Compound & Space group & System & Theory & Remark & Volume per atom [A^3/atom] & observed \\
\hline
dhcp palladium & No. 194 & - & DFT-PBEsol & - & 14.6 & Pd (Fm-3m): volume 14.75 Å³/atom (diffraction) \\
ScInNa$_{2}$S$_{4}$ & No. 164 & - & hybrid DFT (HSE06) & - & 20.8 & - \\
titanium(III) oxide & No. 12 & - & DFT (r2SCAN) & - & 10.5 & Ti2O3 (R-3c): volume 10.53 Å³/atom (diffraction) \\
LiC$_{2}$HO$_{2}$ & No. 2 & - & DFT-PBEsol & - & 9.7 & volume 9.79 Å³/atom (120 K, diffraction) \\
ZrAuGa & F-43m & -0.75% uniaxial strain along [001] & r2SCAN+rVV10 & - & 20.3 & - \\
SnGeSi2O8 & P2/m & - & r2SCAN+rVV10 & - & 9.1 & - \\
BiK$_{2}$Cs & No. 225 & - & DFT (LDA) & - & 38.0 & - \\
wurtzite boron phosphide & - & (0001) plane strained biaxially by -2% & DFT-PBEsol & - & 11.1 & unstrained BP (F-43m): volume 11.68 Å³/atom (diffraction) \\
MoLa$_{6}$O$_{12}$ & No. 148 & (10-10) plane strained biaxially by -0.75% & DFT-PBEsol & - & 15.5 & - \\
Sn$_{2}$Cd$_{2}$PSb$_{3}$ & No. 5 & - & PET-OMat-S (machine-learned potential) & - & 33.5 & - \\
RhCoNb$_{10}$ & No. 12 & (100) plane strained biaxially by +3% & DFT (r2SCAN) & - & 17.4 & - \\
Al$_{3}$Ni$_{8}$C & No. 89 & - & PET-OMat-S (machine-learned potential) & - & 11.4 & - \\
B2NP & P-4m2 & at 8 GPa & GFN1-xTB (tight binding) & - & 8.6 & - \\
Ca2AuCuP2 & P-6m2 & +0.5% biaxial strain in the (10-10) plane & DFT-PBEsol & - & 19.3 & - \\
pyrite-type platinum dibismuthide & No. 205 & - & DFT-PBEsol & - & 25.3 & volume 25.09 Å³/atom (diffraction) \\
CuNiLa$_{2}$Ge$_{2}$ & No. 187 & - & SOGGA & - & 20.7 & - \\
SrCu4Ag & R3m & - & hybrid DFT (HSE06) & - & 17.7 & - \\
CsRbCdSnCl6 & R3 & - & PET-MAD-S 1.6 (machine-learned potential) & - & 31.1 & - \\
L12 CrPd3 & Pm-3m & - & DFT (LDA) & - & 13.7 & - \\
HfCdN$_{2}$ & No. 166 & (0001) plane strained biaxially by -1.6% & DFT (r2SCAN) & - & 12.4 & - \\
SnPb$_{2}$S$_{2}$Te & No. 164 & uniaxial [0001] strain of -1.2% & WC & - & 27.1 & - \\
LiAu$_{3}$Er$_{4}$ & No. 123 & - & PET-OMat-S (machine-learned potential) & not the ground state & 23.1 & - \\
AgSb$_{2}$Sn & No. 99 & - & DFT (r2SCAN) & - & 24.6 & - \\
TeAsI & P21/m & - & HSE06+D3(BJ) & - & 30.4 & - \\
Pt$_{2}$CaGe$_{2}$ & No. 139 & - & r2SCAN+SOC & - & 18.9 & - \\
CaRbSb & No. 129 & - & PET-OMat-S+D3(BJ) (machine-learned potential) & - & 39.5 & - \\
PtCo$_{2}$Fe & No. 123 & - & EAM (force field) & - & 11.9 & - \\
GdNi4Sn & Cmmm & - & HSE12 & doubtful & 16.2 & - \\
La3CdAl3Ge2 & P-62m & - & hybrid DFT (HSE06) & - & 23.8 & - \\
Sr$_{3}$S$_{2}$Se & No. 164 & - & PET-OMat-S (machine-learned potential) & - & 29.0 & - \\
GaIBr & No. 12 & - & rVV10 & - & 36.9 & - \\
W$_{2}$SrBa$_{2}$O$_{9}$ & No. 166 & - & DFT (r2SCAN) & - & 13.8 & - \\